With r²SCAN, we obtain for Ga3InAsSb3 (P3m1) a lowest optical phonon at the zone centre (negative if imaginary) of 32.29 cm⁻¹.
Calculations on ordered Ge0.125Si0.875 (P-4m2) (-4.5% [001] uniaxial strain) with HSEsol yield a computed smallest direct gap of 0.537 eV.
Calculations on Be2Mg2SeTe3 (P-4m2) with MACE-MPA-0+D3(BJ) (machine-learned potential) yield a volume of 25 Å³/atom.
With PET-OMAD-S (machine-learned potential), we obtain for T-yttrium niobate (biaxially strained by +2.4% in the (001) plane, cell otherwise fixed) an energy relative to the unstrained cell of 15.27 meV/atom and a mean in-plane stress, positive in tension of 7.901 GPa.
Calculations on GaIn2Cd3As3S3 (Cm) with MACE-MPA-0 (machine-learned potential) yield a formation energy of -0.5 eV/atom.
With r²SCAN, we obtain for diindium pentatelluride (I4/m) an elastic constant C13 of 7.98 GPa, an elastic constant C33 of 54.45 GPa, an elastic constant C44 of 11.51 GPa, a Poisson's ratio (Hill average) of 0.172, a longitudinal speed of sound in a polycrystal of 2.499 km/s and a transverse speed of sound in a polycrystal of 1.573 km/s.
With vdW-DF-cx, we obtain for Nb6CN5 (P-3m1) a density of states within about 0.4 eV of the Fermi level of 0.454 states/eV per atom.
With r²SCAN, we obtain for La2KCsO4 (P-6m2) a computed smallest direct gap of 3.596 eV.
With r2SCAN+D3(BJ), we obtain for Sc2CF2 (R-3m) a formation energy of -2.7 eV/atom.
With r2SCAN+SOC, we obtain for dititanium nitride (R-3m) (pressurized to 8 GPa) a volume of 12 Å³/atom. When Ti2N (I41/amd) at ambient pressure is measured, the volume is 12.58 Å³/atom (diffraction).
Calculations on InTlBa2Br5Cl (P1) with MACE-MPA-0 (machine-learned potential) yield a shear modulus (Hill average) of 3.55 GPa, a Young's modulus (Hill average) of 9.83 GPa, a Poisson's ratio (Hill average) of 0.385, a longitudinal speed of sound in a polycrystal of 2.209 km/s, a transverse speed of sound in a polycrystal of 0.957 km/s and an elastic Debye temperature of 91.13 K.
Calculations on antifluorite lithium oxide (+3% [001] uniaxial strain) with BLYP yield a volume of 9 Å³/atom. Measurements on unstrained Li2O (Fm-3m) find a volume of 8.22 Å³/atom (diffraction).
Calculations on Sc2Zn3O6 (R3m) with HSE06 yield a computed smallest direct gap of 3.757 eV.
Calculations on GaMg2 (P63/mmc) with LDA yield a volume of 20 Å³/atom. Measurements on GaMg2 (P-62c) find a volume of 20.15 Å³/atom (diffraction).
Calculations on Hf2AgCu (P4/mmm) with LAK yield a density of states within about 0.2 eV of the Fermi level of 0.993 states/eV per atom and a mean Fermi velocity of 4.197 10⁵ m/s.
With PBEsol, we obtain for ordered Mg0.75Hg0.25O (Pmm2) a lowest optical phonon at the zone centre (negative if imaginary) of 31.08 cm⁻¹.
With PBEsol, we obtain for WAl2O6 (P-31m) (pressurized to 2.5 GPa) (remark: without LO-TO splitting) a highest zone-center phonon of 871 cm-1.
Calculations on Hg3SSe2 (P3m1) (-1.6% [11-20] uniaxial strain) with PET-MAD-S 1.6 (machine-learned potential) yield a lowest optical phonon at the zone centre (negative if imaginary) of 15.71 cm⁻¹.
Calculations on lutetium arsenate (I41/amd) (pressurized to 6 GPa) with PBEsol yield a volume of 12 Å³/atom. Experimentally, LuAsO4 (I41/amd) at ambient pressure has a volume of 12.53 Å³/atom (diffraction).
Calculations on AlTlPAs (R3m) with SCAN+rVV10 yield a hole mass (harmonic mean over directions) of 0.093 m_e.
Calculations on B2 cadmium oxide with PBEsol yield a volume of 12 Å³/atom. In experiments on CdO (Fm-3m), the volume is 12.94 Å³/atom (diffraction).
Calculations on TlSrLiCl6 (P312) with MACE-MPA-0 (machine-learned potential) yield a formation energy of -1.6 eV/atom.
With PET-MAD-S 1.6 (machine-learned potential), we obtain for Fr3Cs3H2F4 (C2/m) a volume of 30 Å³/atom.
With PET-OMat-S (machine-learned potential), we obtain for InNi2Au3 (P-6m2) a formation energy of 0.1 eV/atom.
Calculations on Zn4Cd3Se7 (R3m) (biaxially strained by +2% in the (0001) plane, cell otherwise fixed) with HSE06 yield a mean distance to the nearest neighbour of 2.540 Å, a shortest distance from Cd to its first shell of neighbours of 2.641 Å and a longest distance from Cd to its first shell of neighbours of 2.675 Å.
With LAK, we obtain for defect chalcopyrite CdAl2Te4 (I-4) a computed smallest direct gap of 2.373 eV.
With PBEsol, we obtain for ordered Sn0.5Ge0.25Si0.25 (P-6m2) (remark: without LO-TO splitting) a highest zone-center phonon of 427 cm-1.
With LDA, we obtain for Pb3Ge2Si (P3m1) (remark: without LO-TO splitting) a highest zone-center phonon of 309 cm-1.
Calculations on ordered MgSb0.25As1.75 (P1) with PET-OMat-S (machine-learned potential) yield a formation energy of -0.3 eV/atom.
Calculations on CrTa5 (C2/m) with PBEsol yield a bulk modulus of 213 GPa.
Calculations on KYNa2I5Br (P1) with PBEsol yield a formation energy of -1.6 eV/atom.
With PBEsol, we obtain for rock salt zinc oxide (Fm-3m) (-1.5% [111] uniaxial strain) an energy relative to the unstrained cell of 1.537 meV/atom and a uniaxial stress, positive in tension of -3.215 GPa.